DFT results

MEAM (force field) gives tetragonal WNi4 (No. 87) ([110] axis strained uniaxially by +1.2%) (remark: without LO-TO splitting) a highest-frequency Γ mode without LO–TO splitting of 305 cm^-1. HSEsol predicts that Ta4Cu3AgAl4 (P2/m) has a theoretical E_g of 0.00 eV. PET-OMAD-S (machine-learned potential) predicts that monoclinic Ga2AlPTe3 (No. 8) has a Voigt–Reuss–Hill shear modulus of 25.14 GPa, an isotropic Young's modulus in the Voigt–Reuss–Hill (VRH) scheme of 62.95 GPa, a Hill-averaged Poisson ratio of 0.252, a longitudinal wave speed c_L in a polycrystal of 3.862 km/s, a polycrystalline transverse sound velocity of 2.224 km/s and an elastic Debye temperature θ_D of 244.8 K. GGA-PBEsol predicts that orthorhombic Ga3AlPBi3 (No. 38) has an average DOS within approximately ±0.2 eV of the Fermi level of 0.126 states/eV per atom, a Voigt–Reuss–Hill shear modulus of 21.73 GPa, an isotropic Young's modulus in the Voigt–Reuss–Hill (VRH) scheme of 56.54 GPa, a Hill-averaged Poisson ratio of 0.301, a longitudinal wave speed c_L in a polycrystal of 3.432 km/s and a polycrystalline transverse sound velocity of 1.832 km/s. rVV10 gives Ba4CaSe5 (I4/mmm) (remark: doubtful: it includes the strain energy of another functional's geometry) a ΔE_f of -2.06 eV per atom. r²SCAN predicts that rhombohedral Ca2Rh3As (No. 166) ((0001)-plane biaxial strain: -0.5%) has a volume per atom of 17.4 Å^3/atom. LDA predicts that tetragonal GaPO4 (No. 82) has a volume per atom of 14.4 Å^3/atom. When GaPO4 (P3121) is measured, the volume is 12.60 Å³/atom (173 K, diffraction). GGA-PBEsol gives Zr2AgAl (P4/mmm) (+1.5% uniaxial strain along [110]) a theoretical E_g of 0.00 eV. GGA-PBEsol gives Mo2RuNi (P4/mmm) an average DOS within approximately ±0.2 eV of the Fermi level of 0.632 states/eV per atom, a Fermi-surface average of v_F of 5.063 10⁵ m/s, a Voigt–Reuss–Hill shear modulus of 130.0 GPa, an isotropic Young's modulus in the Voigt–Reuss–Hill (VRH) scheme of 338.6 GPa, a C11 of 375.9 GPa and a C12 of 262.5 GPa. WC gives monoclinic InAl3AsSb3 (No. 8) (at a pressure of 1 GPa) a theoretical E_g^dir of 0.457 eV. GGA-PBEsol gives orthorhombic Ba4P2O (No. 64) ((001)-plane biaxial strain: -1%) a theoretical E_g^dir of 0.940 eV. GGA-PBEsol gives orthorhombic GaAl3N3P (No. 38) (-1.5% strain along the [010] axis, no transverse cell relaxation) an E_strain of 2.701 meV per atom and a uniaxial stress σ (positive in tension) of -4.493 GPa.